Simulation summary

hexagonal TaN (tantalum nitride) [P63/mmc] was studied in PBEsol, where its volume per atom equals 10.5 Å3/atom. Measurements on it find a volume of 9.89 Å³/atom (diffraction). cubic CuMg [Pm-3m] was studied in AM05 (remark: without LO-TO splitting), where its top zone-centre optical mode equals 244 cm^-1.